MACE-MPA-0 (machine-learned potential) predicts that B3 zinc monoxide has a V/N of 12.4 Å³/atom. As measured, ZnO (P63mc) has a volume of 11.90 Å³/atom (298 K, diffraction).
MACE-MPA-0 (machine-learned potential) predicts that MgZn2O3 [R3, rhombohedral] (+1.6% biaxial strain in the (0001) plane) has an elastic strain energy of 3.914 meV atom⁻¹ and an average in-plane normal stress (+ tensile, − compressive) of 3.080 GPa.
rev-vdW-DF2 gives HfSnS3Se [Cm, monoclinic] (+2% biaxial strain in the (001) plane) (remark: doubtful) a density of states N(E) averaged over approximately EF ± 0.2 eV of 0.146 states/eV per atom.
DFT-PBEsol gives h-BN-type magnesium monoxide an ε(0) of 7.4. Experiment gives MgO (phase not stated) a static permittivity of 9.6 (80 K, at 10-1000 GHz).
DFT-PBEsol predicts that In2GaAsSb2 [C2] has a V/N of 24.3 Å³/atom.
DFT-PBE gives NiAs-type AlP [P63/mmc] (+0.5% biaxial strain in the (0001) plane) a density of states N(E) averaged over approximately EF ± 0.2 eV of 0.157 states/eV per atom, a mean Fermi velocity ⟨vF⟩ of 6.011 10⁵ m/s, an elastic strain energy of 0.632 meV atom⁻¹ and an average in-plane normal stress (+ tensile, − compressive) of 0.978 GPa.
DFT-PBE gives gallium mononitride [P63/mmc, hexagonal] a V/N of 10.0 Å³/atom. Measurements on GaN (P63mc) find a volume of 11.52 Å³/atom (diffraction).
PET-MAD-S 1.6 (machine-learned potential) predicts that ordered Sc0.5Al0.5N [P4/mmm, tetragonal] (-2% biaxial strain in the (001) plane) has an elastic strain energy of 12.65 meV atom⁻¹ and an average in-plane normal stress (+ tensile, − compressive) of -10.75 GPa.